Td-tantalum iridium tetratelluride, a is the shortest and c the longest lattice vector by DFT-r2SCAN (remark: without dispersion, so weakly bound layers or chains may lie too far apart) -> unit cell dimension a 3.825 Å, b-axis lattice constant 12.603 Å, c lattice constant 14.023 Å [measured: a = 3.8 Å (orthorhombic, X-ray diffraction, on the paper's own axes)]
gas-phase ion-pair dissociation e⁻ + GeH2(PH3) → GeH(PH3)⁺ + H⁻ + e⁻ by CCSD(T)//ωB97X-D3(BJ) (remark: not checked against measurements) -> 0 K thermochemical limit for the reaction 8.98 eV
the reaction cyclo[CH(Si)CHCHCHCH]* → (Cp)* + Si* on Si-terminated PtSi(011) (axes b < a < c) by r2SCAN+rVV10//rev-vdW-DF2 (remark: not checked against measurements) -> Δ_rE for separately adsorbed species 0.17 eV
reaction Mo(N(CH3)2)4* → Mo(CH3NCH2)(N(CH3)2)3* + H* on Mo(110) by rev-vdW-DF2 (remark: this method missed its lab check) -> transition-state energy relative to the adsorbed reactant 0.39 eV, saddle-point energy with respect to the gaseous reactant -3.62 eV
amorphous In-Ga-Zn oxide (In:Ga:Zn = 1:1:2), O atom (bonded to 1 Ga and 2 Zn at 1.80 to 1.89 Å), defect-free, quenched sample 3 by LAK on r2SCAN geometries (remark: such values missed their lab check; a learned potential made the glass) -> ¹⁷O QCC (C_Q) 4.51 MHz
Pt2Al3 (P-3m1), randomly placed Pt vacancies, Pt-site fraction 15%, overall site fraction 6.0/100, no phonons, direction-averaged by LDA + Kubo-Greenwood on PBEsol geometries (remark: not checked against measurements; over 15% unsure, as the sampled cells differ; spin-orbit coupling, which is left out, would probably raise it) -> ρ_0 57.6 micro-ohm cm, residual resistivity per unit defect concentration 9.6 μΩ cm per % of sites
Cu (copper) (Fm-3m), vacancy-mediated Co diffusion, occupying the Cu lattice site, associated with a missing Cu atom by DFT-r2SCAN -> net Bader charge of the Co atom in the transition state 0.22 e, transition-state cobalt magnetic moment 1.87 μ_B, defect relaxation volume in the saddle-point configuration -1.4 Å3, minimum Co-Cu distance at the transition state 2.49 Å
w-aluminium nitride, V_Al-B_Al complex, charge -2, spin 1/2, about C1 symmetry, nucleus: Al with 4 N at 1.88 to 1.90 Å, 4.65 Å from the atom with the most spin by PBEsol on HSE06 geometries -> ²⁷Al quadrupolar coupling constant 2.14 MHz, ∫(ρ↑ − ρ↓) dV over the atom's Voronoi cell 0.003 electrons
splitting of chemisorbed C2H5 into adsorbed CH3CH and a hydrogen adatom on Al-terminated θ-CuAl2(001) by harmonic transition-state theory on optB88-vdW//rev-vdW-DF2 (remark: the same calculation in rev-vdW-DF2 missed its lab check on barriers) -> log10(k_f/s⁻¹) at 200 °C -2.0, log10(k_f/s⁻¹) at 300 °C 0.5, log10(k_f/s⁻¹) at 400 °C 2.4, log10 of the backward rate constant in site⁻¹ s⁻¹ at 300 °C and unit coverages 0.4
amorphous 2:1:1 indium-gallium-zinc oxide, O atom (bonded to 1 Ga and 3 Zn at 1.88 to 2.11 Å), undefected host, quenched structure no. 7 by LAK on r2SCAN geometries (remark: such values missed their lab check; a learned potential made the glass) -> ¹⁷O QCC (C_Q) 2.67 MHz
SiO2 (amorphous, surface OH: 4.1 nm⁻²), band of the Si-O stretch of OH bonded to Si (mixed with the motion of the slab's own bonds; bend of OH bonded to Si; the lower in wavenumber of 2 such; 3 modes per cell) at the reacting site after the step O-H* + HfCl4 → O-HfCl3* + HCl, 1.5 nm² supercell by rev-vdW-DF2 (remark: one small patch, and a learned potential made the glass; the product may have lower forms) -> mean bond distance of the stretching bonds 1.619 Å
amorphous Ga2O3, O atom (of a hydroxyl; neighbours Ga at 1.85 Å (which has 4 O), Ga at 1.94 Å (5 O); H at 0.969 Å; 0.97 Å from the defect) at interstitial H (charge -1; as a hydroxyl; nearest metals Ga at 2.4 Å, Ga at 2.4 Å, Ga at 2.8 Å, Ga at 3.0 Å and Ga at 3.3 Å) by LAK on r2SCAN geometries (remark: such values missed their lab check; a learned potential made the glass; metals trap two of the electrons, and in HSE06 such forms are almost never as stable as charge +1; includes a lasting rearrangement of the glass; the sign means little, as η is near 1) -> ¹⁷O QCC (C_Q) -7.30 MHz, electric field gradient asymmetry parameter 0.84
gaseous Fe(CO)3, name: tricarbonyliron by r2SCAN-D4//ωB97X-D3(BJ) (remark: not checked against measurements) -> IE_v 8.07 eV
the gas-phase ion-pair formation e⁻ + Rh(EtCp)(CO) → Rh(CO)⁺ + EtCp⁻ + e⁻ by PBE0-D3(BJ)//ωB97X-D3(BJ) (remark: not checked against measurements; a ground state's spin is unsure) -> 0 K thermochemical limit for the reaction 9.11 eV
gas-phase dissociative ionization e⁻ + SiH2(SMe) → SiH2 + SMe⁺ + 2 e⁻ by ωB97M-V//ωB97X-D3(BJ) (remark: not checked against measurements) -> 0 K thermochemical limit for the reaction 11.80 eV
MoSi2 (moly disilicide) (I4/mmm), C11b, (100) biaxial tension, in-plane ε_1 = ε_2, out-of-plane σ_3 = 0 by DFT-r2SCAN -> out-of-plane strain at 0.8% biaxial strain -0.4 %, out-of-plane strain at 2% biaxial strain -0.9 %, out-of-plane strain at 4% biaxial strain -1.8 %, out-of-plane strain at 6% biaxial strain -2.6 %, out-of-plane strain at 8% biaxial strain -3.4 %
H2 on H/Ru(0001) at an H precoverage of 13.8 atoms/nm², 1.02 nm² surface supercell by r2SCAN+rVV10//rev-vdW-DF2 (remark: the same calculation in rev-vdW-DF2 missed its lab check on clean surfaces; it may split as it lands) -> coverage-induced change in adsorption energy from the clean surface (positive if weaker) 0.30 eV
gaseous Zr(NH2)2(NMe2)⁺, singlet, cation of: diamido(dimethylamido)zirconium by ωB97X-D3(BJ) -> shortest Zr–N bond length (central atom to ligand) 1.962 Å, maximum Zr–N distance (central atom to ligand) 1.995 Å, smallest N–Zr–N valence angle 118 °, max. bond angle N-Zr-N 119 °
amorphous In-Zn oxide (In:Zn = 1:1), Zn atom (bonded to 4 O; 3.63 Å from the defect) at an O vacancy (charge +2; the missing O was bonded to 2 In and 2 Zn; nearest metals Zn at 2.3 Å, In at 2.5 Å, In at 2.7 Å, Zn at 3.1 Å and Zn at 3.2 Å) by DFT-r2SCAN (remark: such values missed their lab check; a learned potential made the glass) -> ⁶⁷Zn quadrupolar coupling constant C_Q -21.2 MHz, electric field gradient asymmetry parameter 0.84
amorphous 3:1:2 indium-gallium-zinc oxide, O atom (bonded to 1 In and 2 Ga; 3.96 Å from the defect) at an O vacancy holding one H (charge +1; as H on metal; the missing O was bonded to 3 In; nearest metals In at 2.1 Å, In at 2.2 Å, In at 2.6 Å, Zn at 3.3 Å and Zn at 3.5 Å) by DFT-r2SCAN (remark: such values missed their lab check; a learned potential made the glass) -> ¹⁷O QCC (C_Q) 5.79 MHz, electric field gradient asymmetry parameter 0.36
H3PO4-assisted hydrolysis of the Si–O bond in Si(CH3)(OH)2-OSiH3 (a low-k organosilicate cluster model) in aqueous solution, associative attack at 1 molar etchant, with 3 more water molecules included explicitly by PBE0-D3(BJ)/SMD//B3LYP-D4 (remark: this method missed its lab check) -> ΔG‡ at 25 °C (maximum rise in G from the reactants or any prior minimum) 92.6 kJ/mol, log10 of the per-bond transition state theory rate in s⁻¹ at 25 °C in 1 M etchant -3.4
ZrO2 (polar orthorhombic Pca2₁) doped with Sc on 18.8% of the cation sublattice and charge-balanced by vacancies on 4.69% of O sites, fully relaxed, one Zr26Sc6O61 SQS, uniform switching through the tetragonal P4_2/nmc structure by HSE06 on r2SCAN+rVV10 geometries (remark: not checked against measurements; a more distorted form of the stress-free polar phase is lower) -> energy barrier to polarisation reversal, ΔE_b 18.5 meV per formula unit
SiHN(C(CH3)(NCH3))(CH3) adsorbed on Si-terminated MnP-type RhSi(011) (axes b < a < c) by rev-vdW-DF2 (remark: this method missed its lab check) -> formation energy with CH4(g), NH3(g), SiH4(g) and H2(g) as reference species 1.62 eV
otherwise H-passivated GaN(0001) slab with the 2×2 N-adatom structure, reaction Cl* + H* → HCl(g) (recombinative desorption) at an adatom and the nearest rest atom (N-H and Ga-Cl), surface cell area 1.05 nm² by r2SCAN+rVV10 -> ZPE contribution to the reaction energy, taken to the separated products -0.16 eV